At the r2SCAN level, ZrTaGe₂ (Pmm2) (uniaxial [010] strain of -2.4%, laterally clamped) shows a density of states within about 0.2 eV of the Fermi level of 0.439 states/eV per atom.

At the PBEsol level, Cu₂GaAlO₄ (Pnnm) ((001)-plane biaxial strain: -4.5%, cell clamped out of plane) shows a mean distance to the nearest neighbour of 1.796 Å, a shortest distance from Ga to its first shell of neighbours of 1.916 Å and a longest distance from Ga to its first shell of neighbours of 1.931 Å.

According to PBE, La2SSe2 (P-6m2) has a formation energy of -1.81 eV/atom.

According to PBEsol, rutile MnF₂ has a largest spin moment on one atom of 4.478 μB. Experimentally, it has an ordered moment of 5 μB (rutile, for Mn).

According to PBE, AuInSbCl (R3m) (under an applied pressure of 1.5 GPa) has a density of states within about 0.2 eV of the Fermi level of 0.498 states/eV per atom and a mean Fermi velocity of 5.620 10⁵ m/s.

According to HSE06@PBE, MgZn2O3 (Imm2) has a computed band gap of 3.26 eV. Experimentally, MgZn2O3 (alloy, P63mc) has a band gap of 3.99 eV (film, optical transmission).

According to PBEsol, W₄TiN₅ (I4/m) (under an applied pressure of 3 GPa) has a lattice constant a of 6.785 Å, a lattice constant c of 4.324 Å, a density of 14.23 g/cm³, a mean distance to the nearest neighbour of 2.087 Å and a mean distance from the Ti site to its 6 nearest neighbours of 2.097 Å.

At the PBE level, LiCrPBr (P3m1) ((0001)-plane biaxial strain: +4.5%, cell clamped out of plane) shows a magnetic moment of 0.75 μB/atom.

At the PET-OMat-S (machine-learned potential) level, cubic perovskite BaZrO₃ ([001] axis strained uniaxially by +1.5%) shows a volume of 15.3 Å³/atom. In experiments on unstrained BaZrO3 (Pm-3m), the volume is 14.73 Å³/atom (diffraction).

At the r2SCAN level, NaLiMn₂O₄ (P2) shows a magnetic moment of 0.00 μB/atom.

According to PBE+D3(BJ), ScB7N8 (Imm2) has a density of 2.505 g/cm³, a mean distance to the nearest neighbour of 1.496 Å, a lattice constant a of 2.605 Å, a lattice constant b of 25.36 Å, a lattice constant c of 4.670 Å and a mean distance from the Sc site to its 3 nearest neighbours of 1.742 Å.

According to PBE0@PBE, Sr₂ZrSnO₆ (P4/mmm) has a computed band gap of 4.71 eV.

According to PBEsol, K2TlInO2Se2 (Pmm2) has a lattice constant a of 3.614 Å, a lattice constant b of 4.241 Å, a lattice constant c of 27.46 Å, a density of 4.635 g/cm³, a mean distance to the nearest neighbour of 2.385 Å and a shortest distance from Se to its first shell of neighbours of 2.582 Å.

According to PBEsol, Ru₆Ir (P3̄m1) ((101̄0)-plane biaxial strain: +1.6%, cell clamped out of plane) has a density of states within about 0.4 eV of the Fermi level of 0.870 states/eV per atom, an energy relative to the unstrained cell of 17.11 meV/atom and a mean in-plane stress, positive in tension of 12.61 GPa.

At the PET-OMat-S (machine-learned potential) level, Ge3Si3N8 (P-6) (+2.4% biaxial strain in the (11-20) plane) shows a volume of 12.0 Å³/atom.

At the PBE level, In₂GaAlO₆ (R3) ([11̄00] axis strained uniaxially by +2.4%) shows a mean transverse strain of -0.715 %.

At the PBE level, ordered In₀.₂Sc₀.₈N (R3̄m) shows a static dielectric constant of 54.0.

According to PBE, VAl₃O₆ (R3) has a lattice constant a of 4.888 Å, a lattice constant c of 13.30 Å, a density of 4.125 g/cm³, a mean distance to the nearest neighbour of 1.887 Å, a shortest distance from O to its first shell of neighbours of 1.859 Å and a longest distance from O to its first shell of neighbours of 2.077 Å.

According to PBEsol, Ag₂CuAl (Cm) (Cm-type order, 50% pairs of dissimilar atoms) has a formation energy of -0.06 eV/atom.

At the MACE-MPA-0 (machine-learned potential) level, ordered ZnSe₀.₂₅Te₀.₇₅ (P4̄m2) shows a shear modulus (Hill average) of 21.24 GPa, a Young's modulus (Hill average) of 55.47 GPa, an elastic constant C11 of 81.51 GPa, an elastic constant C12 of 22.46 GPa, an elastic constant C13 of 39.04 GPa and an elastic constant C33 of 64.32 GPa.

According to PBEsol, AgLiCuS₂ (I4̄m2) has a formation energy of -0.27 eV/atom.

According to PBEsol, Cd₄SSeTe₂ (Pm) ((001) plane strained biaxially by -1.2%) (remark: doubtful: the gap is so narrow that the bands may be crossed or inverted) has a computed smallest direct gap of 0.053 eV.

According to optB88-vdW, antifluorite Mg2Sn (Fm-3m) (+1.5% shear strain between [001] and [110]) has a lowest optical phonon at the zone centre (negative if imaginary) of 179.2 cm⁻¹.

At the MACE-MPA-0 (machine-learned potential) level, MnSnTe₃ (R3) (remark: doubtful: it relaxed to a cell whose proportions differ from the given one's by over 8%) shows a volume of 30.6 Å³/atom.